DFT-r2SCAN run on NiNb₂Ti₅Si₈ (No. 6), biaxially strained by -1% in the (001) plane finished: average DOS within approximately ±0.4 eV of the Fermi level = 0.441 states/eV per atom, energy relative to the unstrained structure = 2.520 meV/atom, mean in-plane normal stress in the tension-positive convention = -2.592 GPa
DFT-r2SCAN run on B3 beryllium monosulfide, uniaxial [001] strain of -1.5% finished: atomic volume = 14.4 A^3/atom
rev-vdW-DF2 run on ZnGePAs (No. 24), uniaxial [010] strain of +2% finished: calculated minimum direct band gap = 0.308 eV
DFT-PBEsol run on InScN₂ (No. 166) (remark: without LO-TO splitting) finished: ω_max(Γ) = 580 cm-1
DFT-PBEsol run on PdCo₃Fe₄ (No. 123), P4/mmm ordered phase, 33% dissimilar pairs finished: volumetric mass density = 9.033 g/cc, average nearest-neighbor distance = 2.434 angstrom
DFT-PBE run on CsNaI2 (P-3m1) finished: electron band mass = 0.32 m_e
revPBE run on PdPt₃Ge₂Si₂ (No. 6) finished: average DOS within approximately ±0.2 eV of the Fermi level = 0.263 states/eV per atom
DFT-PBEsol run on In₃AlAs₃Bi (No. 38) finished: lowest optical phonon frequency at Γ (imaginary shown as negative) = 10.88 cm-1
DFT-r2SCAN run on Pd₂SrPAs (No. 99) finished: average DOS within approximately ±0.2 eV of the Fermi level = 0.285 states/eV per atom
DFT-PBE run on Ga₂NAs (No. 156) finished: average DOS within approximately ±0.2 eV of the Fermi level = 0.131 states/eV per atom
PET-OMat-S (machine-learned potential) run on GaAlN2 (P3m1), P3m1 order with 33% unlike pairs finished: ΔE relative to the P3m1 ordered structure (17% unlike pairs) = 0.444 meV/atom
DFT-PBE run on PbPtMg₂ (No. 194), P = 2 GPa finished: average DOS within approximately ±0.2 eV of the Fermi level = 0.187 states/eV per atom
DFT-PBEsol run on Si₂N₂O (disilicon dinitride oxide) (No. 36), biaxially strained by -3% in the (010) plane finished: electron band mass = 0.47 m_e
rev-vdW-DF2 run on GeBi₂Sb₂Te₇ (No. 156) finished: atomic volume = 32.5 A^3/atom
DFT (LDA) run on senarmontite (diantimony trioxide), biaxially strained by +1% in the (001) plane finished: electron band mass = 0.80 m_e
HSE06+D3(BJ)-ATM run on ZnIn2S4 (P63mc), -2% uniaxial strain along [1-100] finished: calculated electronic band gap = 0.96 eV [experimental value: unstrained ZnIn2S4 (hexagonal, P63mc): band gap = 2.5 eV (powder, 300 K, UV-Vis diffuse reflectance)]
RPBE run on Cd₂SSe (No. 166) (remark: doubtful) finished: average DOS within approximately ±0.2 eV of the Fermi level = 0.083 states/eV per atom
DFT-PBE run on HfTiSi (No. 194) finished: formation enthalpy = -0.55 eV atom⁻¹
PBE+D3(BJ) run on Zn₄S₃O (No. 156), biaxially strained by +1% in the (0001) plane finished: calculated minimum direct band gap = 1.046 eV
r2SCAN+rVV10 run on Zr₂LaKO₆ (No. 121), biaxially strained by +2.4% in the (001) plane finished: harmonic mean of the directional hole effective masses = 1.388 m_e
DFT-HSE06 run on Sc2Al3B3N8 (Pm), at 4 GPa finished: calculated electronic band gap = 3.47 eV
DFT (LDA) run on AlFeBi₂O₆ (No. 146), +1.5% biaxial strain in (0001), no Poisson relaxation (remark: doubtful) finished: harmonic mean of the directional hole effective masses = 7.318 m_e
PBE0@PBE run on cubic antiperovskite Ca₃NAs finished: calculated electronic band gap = 2.40 eV
PET-MAD-S 1.6 (machine-learned potential) run on AlGa₅N₄As₂ (No. 156), strained +1.5% in shear between [0001] and [11̄00] finished: energy relative to the unstrained structure = 0.561 meV/atom, shearing stress = 0.836 GPa
DFT (LDA) run on WPtS4 (P2/m) finished: atomic volume = 17.5 A^3/atom
MACE-MPA-0 (machine-learned potential) run on Hf3TiC4 (Pm-3m) finished: atomic volume = 12.1 A^3/atom
DFT-PBE run on B2 CoAl (Pm-3m) finished: Hill-averaged Poisson ratio = 0.246, longitudinal sound velocity vl (polycrystalline) = 7.266 km/s, isotropic aggregate VS = 4.218 km/s, elastic Debye temperature θD = 615.6 K [experimental value: Debye temperature = 630 K (calorimetric, adiabatic low-temperature calorimetry)]
DFT-HSE06 run on InS (indium(II) sulfide), atomically thin sheet, under an in-plane biaxial strain of +0.8% finished: calculated minimum direct band gap = 2.865 eV
DFT-r2SCAN run on CuPt-ordered GaInSb₂ finished: atomic volume = 32.1 A^3/atom
DFT (LDA) run on Al₂LuYO₆ (No. 121) finished: electron band mass = 0.66 m_e
DFT-r2SCAN run on VBiCuO₄ (No. 95) finished: highest spin moment of any atom = 0.990 Bohr magnetons
EAM (force field) run on Al₈MoTi₃ (No. 44), biaxially strained by +3% in the (001) plane finished: energy relative to the unstrained structure = 2.805 meV/atom, mean in-plane normal stress in the tension-positive convention = 0.653 GPa